Calculated properties

r²SCAN gives Zn₄Ag₂Ba₃ (C2/m, No. 12) a mean Bader charge (Ba) of 1.19 e, a mean Bader charge (Ag) of -0.83 e and a mean Bader charge (Zn) of -0.48 e.
r²SCAN gives CuCa₂ (C2/m, No. 12) an elastic constant (C11) of 40.8 GPa, an elastic constant (C12) of 18.6 GPa, an elastic constant (C13) of 16.5 GPa, an elastic constant (C22) of 45.1 GPa, an elastic constant (C23) of 19.2 GPa and an elastic constant (C33) of 32.7 GPa.
HSE gives Sr3Fe2O5 (Immm) a sizes of the largest moments within atomic spheres (Fe) of 3.41 μB. Measurements on Sr3Fe2O5 (Immm) find an ordered moment of 2.76 μB (for Fe, at 1.4 K, by neutron diffraction, on a powder).
r²SCAN gives AuPtRh₂Sc₄ (R3̄m, No. 166) (remark: metallic, and in good metals electrons carry most of the heat) a bulk over shear modulus of 3.48, a longitudinal sound speed of 4.58 km/s, a transverse sound speed of 2.09 km/s, a mean sound speed of 2.36 km/s, a Debye temperature of 270 K and a minimum lattice thermal conductivity of 0.72 W/(m K).
r²SCAN predicts that Nd₃Si₂O₈Cl (Pnma, No. 62) has a distance to the next valence band of 0.00 eV.
r2SCAN+rVV10 shifted to the HSE06 gap gives AgPSe₂ (P2₁2₁2₁, No. 19) a refractive index at 589 nm (along a) of 3.03, a refractive index at 589 nm (along b) of 3.12 and a refractive index at 589 nm (along c) of 3.53.
r²SCAN gives Cu₂Pt₃Pd (P3̄m1, No. 164) a states at the Fermi level of 0.78 per eV per atom.
r²SCAN predicts that Sn₂Pt₃ (Cmcm, No. 63) has a states at the Fermi level per eV per atom of its element (Pt 5d) of 0.28, a states at the Fermi level per eV per atom of its element (Sn 5s) of 0.082 and a states at the Fermi level per eV per atom of its element (Sn 5p) of 0.28.
r²SCAN gives Ga₂InAu₈ (C2/m, No. 12) a formation energy of -0.11 eV/atom.
r²SCAN gives Ag₂Sb₂S₅ (P1̄, No. 2) an electron density of states mass of 0.35 m_e, an effective density of conduction states at 300 K of 5.2e+18 per cm³, a distance to the next conduction band of 0.60 eV, a hole mass of 0.65 m_e, a hole density of states mass of 0.83 m_e and an effective density of valence states at 300 K of 1.9e+19 per cm³.
r2SCAN shifted to the HSE06 gap gives DyErO2Te (P21/m) a refractive index at 589 nm (perpendicular to the bc plane) of 2.41, a refractive index at 589 nm (along b) of 2.48 and a refractive index at 589 nm (along c) of 2.60.
r²SCAN gives AuZr₃O (Cmcm, No. 63) a mean interband ε2 from 800 to 2500 nm of 29.